At the LDA level, GeSiO4 in Cmmm, orthorhombic (under biaxial strain of -1.5% in the (001) plane) shows a static ε_r of 11.
Experimentally, unstrained Mg2TiO4 (Fd-3m) has a static permittivity of 16 (ceramic). According to r2SCAN, magnesium orthotitanate in Fd-3m, cubic (lattice parameters set to Mg2SiO4 values) has a static ε_r of 8.
At the PBEsol level, Ba2ZrTiO6 in Fm-3m, cubic shows a static ε_r of 107.
Experiment gives unstrained CaCl2 (deformed rutile, Pnnm) a static permittivity of 10.5. At the r2SCAN+D3(BJ)-ATM level, calcium chloride in R-3m, rhombohedral (lattice parameters set to CdCl2 values) shows a static ε_r of 5.
When LaOCl (P4/nmm) is measured, the static permittivity is 10.8 (nanostructure, along c). According to PBEsol, lanthanum oxychloride in P4/nmm, tetragonal (lattice parameters set to YOCl values) has a static ε_r of 11.
Experimentally, unstrained PbTiO3 (P4mm) has a static permittivity of 200 (ceramic, approximate). At the PBEsol level, tetragonal PTO in P4mm, tetragonal (+2.4% uniaxial deformation along [110]) (remark: doubtful) shows a static ε_r of 202.
At the LDA level, GeHfO4 in F-43m shows a static ε_r of 4.
According to PBEsol, Mg4H7F in Amm2, orthorhombic has a static ε_r of 10.
In experiments on unstrained SrCl2 (fluorite, Fm-3m), the static permittivity is 9.2 (298 K). At the PBE level, fluorite-type strontium chloride (under biaxial strain of -2% in the (001) plane) shows a static ε_r of 8.
At the PBE level, Cs3NbO8 in I-42m, tetragonal shows a static ε_r of 11.
In the lab, AlP (F-43m) shows a static permittivity of 9.8 (zincblende, 298 K). According to PBE, zinc-blende AlP in F-43m has a static ε_r of 10.
At the PBE level, GaSc2AlN4 in P2/m, monoclinic (remark: doubtful) shows a static ε_r of 42.
When TiO2 (P42/mnm) is measured, the static permittivity is 173 (rutile, single crystal, along the principal crystal axis). At the r2SCAN level, rutile (titania) (remark: doubtful: two programs disagree under PBEsol) shows a static ε_r of 484.
According to PBE, SrReH9 in P6_3/mmc, hexagonal has a static ε_r of 15.
According to PBE+D3(BJ), WMoS4 in P-6m2, hexagonal (under 2 GPa) has a static ε_r of 13.
According to PBE, Al2PAs in Pm, monoclinic (+1.6% uniaxial deformation along [010]) has a static ε_r of 11.